r2SCAN gives MoNb₆Pd (No. 65) (at 3 gigapascals) a volume per atom of 17.0 Å3/atom. PET-OMAD-S (machine-learned potential) gives layered perovskite strontium pyroniobate (No. 36) ((001) in-plane biaxial strain of -4.5%) a volume per atom of 13.2 Å3/atom. In experiments on unstrained Sr2Nb2O7 (Cmc21), the volume is 13.58 Å³/atom (diffraction). PET-OMat-S (machine-learned potential) gives Mn₂NiPd₃ (No. 12) (-2.4% axial strain in the [010] direction) a volume per atom of 14.2 Å3/atom. PET-OMAD-S (machine-learned potential) predicts that Ga₂LiPSe₂ (No. 119) has a lowest q = 0 optical phonon frequency ν_opt (minus sign if imaginary) of 64.59 cm^-1.